DFT results

According to PBEsol, B5N2P2As (space group I-4m2) (uniaxial strain ∥ [001]: -3%) has a volume of 9.4 Å³ per atom.
According to r²SCAN+D4, LiGaSeS (space group I2_12_12_1) has a volume of 21.3 Å³ per atom.
According to PET-OMAD-S (machine-learned potential), In2GaP2As (space group P3m1) has a volume of 24.5 Å³ per atom.
At the rVV10 level, CH5NO2 (space group Pc) (pressurized to 2 GPa) shows a volume of 7.9 Å³ per atom.
In experiments on BiSBr (Pnma), the volume is 26.00 Å³/atom (diffraction). According to vdW-DF-C09, BiSBr (space group P21/m) has a volume of 29.4 Å³ per atom.
At the mBEEF level, Cs2N3Br (space group P4/mbm) shows a volume of 29.4 Å³ per atom.
According to MS-PBEl, ordered Fr3SeI0.5Br0.5 (space group P-6m2) has a volume of 65.4 Å³ per atom.
At the r2SCAN level, TiVC (space group Cmmm) shows a volume of 12.0 Å³ per atom.
According to PBEsol, InGaAl3N5 (space group R3m) has a volume of 11.6 Å³ per atom.
At the AM05 level, the Ta-Nb-V-W compound TaNbVW (space group F-43m) shows a volume of 15.9 Å³ per atom.
Experimentally, SrIn2O4 (Pnma) has a volume of 13.10 Å³/atom (diffraction). According to SevenNet-l3i5 (machine-learned potential), SrIn2O4 (space group Cmcm) has a volume of 14.0 Å³ per atom.
According to LDA, CaCuTeF (space group P4/nmm) ((001) biaxial strain, ε = +1.5%) has a volume of 18.0 Å³ per atom.
According to r2SCAN, RbMgAsCl6 (space group P312) has a volume of 30.0 Å³ per atom.
According to HSE06, magnesium zinc cadmium telluride (MgZnCd5Te7) (space group Cm) (pressurized to 1 GPa) has a volume of 33.3 Å³ per atom.
At the HSE06 level, ordered Ti0.5Zr1.5Pd (space group P4mm) shows a volume of 19.0 Å³ per atom.
According to rVV10, NbOCl2Br (space group C2/m) (pressurized to 4 GPa) has a volume of 21.1 Å³ per atom.